Cs2AlF5 [P4/mmm]
functional: DFT-HSE06
bulk elastic modulus: 26 GPa

monoclinic Cd1 Mg1 S3 Se1 Zn2 [Pm, no. 6]
functional: PET-OMat-S (machine-learned potential)
bulk elastic modulus: 57 GPa

rhombohedral As3 B1 Ga4 Sb2 [R3m, no. 160]
functional: DFT-PBEsol
bulk elastic modulus: 69 GPa

rhombohedral calcium niobium oxide (CaNbO3) [R3c, no. 161]
functional: MACE-MPA-0 (machine-learned potential)
bulk elastic modulus: 174 GPa

Mg5PdCu4 [P4/mmm]
functional: PET-OMat-S (machine-learned potential)
bulk elastic modulus: 71 GPa

ZnAl2O4 [Cmcm]
functional: DFT-PBEsol
bulk elastic modulus: 217 GPa
observed: ZnAl2O4 (normal spinel, Fd-3m): bulk modulus 202 GPa (powder)

monoclinic Lu1 Mg3 N3 O3 Sc2 [C2/m, no. 12]
functional: SevenNet-l3i5 (machine-learned potential)
bulk elastic modulus: 165 GPa

hexagonal iron aluminum gallium silicide (Fe6AlGaSi4) [P6/mmm, no. 191]
functional: DFT-PBEsol
bulk elastic modulus: 182 GPa

monoclinic Al2 In3 P3 Sb2 [Cm, no. 8]
functional: DFT-PBEsol
bulk elastic modulus: 61 GPa

monoclinic Al5 As8 Bi2 Ga1 In4 [C2, no. 5]
functional: PET-OMat-S (machine-learned potential)
bulk elastic modulus: 51 GPa

tetragonal In5Sn3 intermetallic [P4/mmm, no. 123]
functional: DFT-PBEsol
bulk elastic modulus: 49 GPa

rhombohedral Sc3Pt4In intermetallic [R-3m, no. 166]
functional: DFT-PBEsol
bulk elastic modulus: 151 GPa

monoclinic NbSnPb intermetallic [Cc, no. 9]
functional: PET-MAD-S 1.6 (machine-learned potential)
bulk elastic modulus: 86 GPa

tetragonal Ag3CuAl3 intermetallic [I4mm, no. 107]
functional: MACE-MPA-0 (machine-learned potential)
remark: doubtful: it relaxed to a cell whose proportions differ from the given one's by over 8%
bulk elastic modulus: 85 GPa

tetragonal Ge1 Hg2 P4 Si1 [I-4, no. 82]
functional: DFT (LDA)
bulk elastic modulus: 89 GPa

tetragonal Y8Ti intermetallic [I4/mmm, no. 139]
functional: DFT-PBEsol
bulk elastic modulus: 45 GPa